Calculated properties

Within HSE06, langasite-type Ba$_{3}$Ga$_{3}$NbO$_{14}$Si$_{2}$ is found to have a calculated band gap of 5.2 eV. Within HSE06, LiMgAlH6 in P63 is found to have a calculated band gap of 4.3 eV. Within GW (G0W0 from HSE06), GeIn$_{2}$Te in #122 is found to have a calculated band gap of 0.5 eV. Within HSE06, P$_{2}$S$_{6}$Sn in #146 is found to have a calculated band gap of 2.2 eV. When P2S6Sn (R3) is measured, the band gap is 2.3 eV (layered rhombohedral R3, single crystal, UV-Vis-NIR transmission). Within r2SCAN, Cd$_{3}$Ni$_{2}$Tm$_{2}$ in #65 (remark: 4f levels left out) is found to have a calculated band gap of 0.0 eV. ScInS2 in P63/mmc was studied in DD-RSH-CAM with spin-orbit coupling, where its calculated band gap equals 0.9 eV. ClI$_{2}$Si in #12 was studied in r2SCAN, where its calculated band gap equals 3.7 eV. bixbyite In$_{2}$O$_{3}$ was studied in HSE06, where its calculated band gap equals 2.6 eV. When In2O3 (Ia-3) is measured, the band gap is 2.7 eV (bixbyite, indirect, from optical absorption, approximate). BeGeN$_{2}$ in #33 was studied in HSE06, where its calculated band gap equals 5.0 eV. Experiment gives BeGeN2 (Pmc21) a band gap of 4.9 eV (powder, diffuse reflectance). Within r2SCAN, HNa in #225 is found to have a calculated band gap of 4.4 eV. CuGeHo$_{3}$S$_{7}$ in #173 was studied in HSE06 (remark: 4f levels left out), where its calculated band gap equals 2.8 eV. Mn$_{2}$O$_{8}$Ti$_{3}$ in #53 was studied in HSE06, where its calculated band gap equals 3.6 eV. BaLiO$_{4}$P in #173 was studied in HSE06, where its calculated band gap equals 6.5 eV. Ga$_{4}$Sb$_{2}$SnTe in #82 was studied in HSE06, where its calculated band gap equals 0.6 eV. Within HSE06, AsHO$_{3}$ in #14 is found to have a calculated band gap of 5.8 eV. Within r2SCAN, BaCu$_{3}$O$_{4}$ in #65 is found to have a calculated band gap of 0.6 eV.